{"formula": "La2ThO4F2", "sg": "P-3m1, trigonal", "xc": "DFT-r2SCAN", "enthalpy of formation [eV/atom]": -4.2}
{"formula": "Y4Ru2Te3 (yttrium ruthenium telluride)", "sg": "C2/m, monoclinic", "xc": "DFT-r2SCAN", "enthalpy of formation [eV/atom]": -1.1}
{"formula": "LuVN2", "sg": "P63/mmc", "xc": "DFT-r2SCAN", "enthalpy of formation [eV/atom]": -1.5}
{"formula": "CaLa3ON3", "sg": "R3m, rhombohedral", "xc": "r2SCAN+rVV10", "enthalpy of formation [eV/atom]": -2.0}
{"formula": "half-Heusler ThRhSb", "xc": "DFT-r2SCAN", "enthalpy of formation [eV/atom]": -1.2}
{"formula": "BaAgF5 (barium silver fluoride)", "sg": "I-4m2, tetragonal", "xc": "r2SCAN+rVV10", "enthalpy of formation [eV/atom]": -2.4}
{"formula": "intermetallic Mg3NiPt2Sn3", "sg": "I-4m2, tetragonal", "xc": "DFT (LDA)", "enthalpy of formation [eV/atom]": -0.6}
{"formula": "Li10B8C", "sg": "P-6m2", "xc": "DFT-r2SCAN", "enthalpy of formation [eV/atom]": -0.2}
{"formula": "LaOsH6", "sg": "P-1", "xc": "DFT-r2SCAN", "enthalpy of formation [eV/atom]": -0.3}
{"formula": "KBe2Sb2 (potassium beryllium antimonide)", "sg": "I4/mmm, tetragonal", "xc": "DFT-r2SCAN", "enthalpy of formation [eV/atom]": -0.2}
{"formula": "SrOBr2", "sg": "R3m, rhombohedral", "xc": "DFT-r2SCAN", "enthalpy of formation [eV/atom]": -1.7}
{"formula": "intermetallic PdSn4", "sg": "Im-3m, cubic", "xc": "DFT-r2SCAN", "enthalpy of formation [eV/atom]": 0.0, "experimental value": "PdSn4 (Ccce): formation enthalpy -135 kJ/mol"}
{"formula": "CsLuMgS3 (cesium lutetium magnesium sulfide)", "sg": "Cmcm, orthorhombic", "xc": "HSE06+D3", "enthalpy of formation [eV/atom]": -1.9}
{"formula": "Ca2ScN2 (calcium scandium nitride)", "sg": "P-3m1, trigonal", "xc": "DFT-PBEsol", "enthalpy of formation [eV/atom]": -1.3}
{"formula": "KF3", "sg": "P4/mbm", "xc": "DFT-r2SCAN", "enthalpy of formation [eV/atom]": -1.5}
{"formula": "intermetallic CaCdPb2", "sg": "P4/mmm, tetragonal", "xc": "DFT-r2SCAN", "enthalpy of formation [eV/atom]": -0.4}
{"formula": "TlPbBr3", "sg": "Cmcm", "xc": "r2SCAN+rVV10", "enthalpy of formation [eV/atom]": -1.0}
{"formula": "LuSbO3", "sg": "R3m, rhombohedral", "xc": "r2SCAN+rVV10", "enthalpy of formation [eV/atom]": -2.6}
{"formula": "Rb2LiTlF6", "sg": "Fm-3m", "xc": "DFT-r2SCAN", "enthalpy of formation [eV/atom]": -2.7}
{"formula": "Y8Ru4N3", "sg": "P4mm", "xc": "r2SCAN+rVV10", "enthalpy of formation [eV/atom]": -0.9}
{"formula": "ordered Na0.5Li0.5SiC2", "sg": "P3m1, trigonal", "xc": "r2SCAN+rVV10", "enthalpy of formation [eV/atom]": 0.3}
{"formula": "RbAsO2", "sg": "I-4", "xc": "DFT-r2SCAN", "enthalpy of formation [eV/atom]": -1.6}
{"formula": "Ca2ScNbO6 (calcium scandium niobium oxide)", "sg": "R3, rhombohedral", "xc": "DFT-r2SCAN", "enthalpy of formation [eV/atom]": -3.4}
{"formula": "Sr3P14 (strontium phosphide)", "sg": "P2_1/c, monoclinic", "xc": "r2SCAN+rVV10", "enthalpy of formation [eV/atom]": -0.6}